Calculated properties

Formula, Symmetry, observed, Functional, Remark, Highest phonon wavenumber at q = 0 (without LO–TO splitting) [cm-1]
K2GeAs2, "Ibam, orthorhombic", -, r²SCAN+rVV10, without LO-TO splitting, 276
sodium orthoborate (Na3BO3), "Pnnm, orthorhombic", -, DFT-r2SCAN, without LO-TO splitting, 1291
CaZn(SeCN)4, "P-1, triclinic", -, DFT-r2SCAN, without LO-TO splitting, 2166
tantalum oxyphosphate (TaO(PO4)), "Ama2, orthorhombic", -, DFT-r2SCAN, without LO-TO splitting, 1232
potassium selenocyanate (KSeCN), "P21/c, monoclinic", "highest zone-centre phonon = 2074 cm⁻¹ (powder, Raman)", r²SCAN+rVV10, without LO-TO splitting, 2106
potassium hexafluorogermanate (K2GeF6), "P-3m1, trigonal", "highest zone-centre phonon = 630 cm⁻¹ (powder, Raman)", DFT-r2SCAN, without LO-TO splitting, 611
CsBaI3, "P4/nmm, tetragonal", -, r²SCAN+rVV10, without LO-TO splitting, 103
K2Pd3O4, "R-3m, rhombohedral", -, DFT-r2SCAN, without LO-TO splitting, 574
Al(SCN)S, "Pmn21, orthorhombic", -, r²SCAN+rVV10, without LO-TO splitting, 2096
TlIF4, C2/m, -, DFT-HSE06, without LO-TO splitting, 514
nadorite (PbSbO2Cl), -, -, DFT-HSE06, without LO-TO splitting, 593
PbIF, P4/nmm, -, r²SCAN+rVV10, without LO-TO splitting, 271